Calculated properties

formula & symmetry & case & theory & remark & EA [eV] & experimental value \\
\hline
ordered In0.5Al0.5P0.5As0.5(11-20) surface & P3m1 & t_film = 8.2 Å & PBEsol & - & 3.88 & - \\
BiSbI6 & R3 & sheet, 2 layers & PBEsol+D3 & - & 4.07 & - \\
MgTiO3 & - & thin (0001)-oriented layer, thickness ≈ 9 Å, Sr substituted for the outermost Mg & HSE03 & - & 0.83 & - \\
SrH2(111) surface & Fm-3m & t_film = 10.2 Å & PBE & - & 2.50 & - \\
ordered In0.5Al0.5Sb(11-20) surface & R3m & t_film = 4.5 Å & PBE & - & 3.77 & - \\
ZrO2 & - & thin (100)-oriented layer, thickness ≈ 8 Å, S substituted for the outermost O & PBEsol & - & 5.24 & - \\
alpha-SnSe & - & 2D form, N = 3 layers & HSE06 & doubtful: the step to a band edge, which was taken from another method's bands, may not hold here & 3.46 & SnSe (orthorhombic (GeS-type, Pnma)): electron affinity = 4.03 eV ((100) face, photoemission plus optical absorption) \\
ordered Ga0.5Al0.5Sb(010) surface & Cm & t_film = 6.6 Å & HSE06@PBE & - & 4.47 & - \\
scheelite SrWO4(001) surface & - & t_film = 5.9 Å & r²SCAN & - & 2.45 & - \\
zinc-blende BP(110) surface & - & t_film = 9.6 Å & PBE & - & 5.10 & - \\
SiO2 & Pna21 & (010) surface, 10.6 Å film & PBE & - & 4.22 & SiO2 (amorphous): electron affinity = 0.9 eV (298 K) \\
Si5C(100) surface & I-4m2 & H-capped slab of thickness 7.1 Å & r²SCAN & - & 3.89 & - \\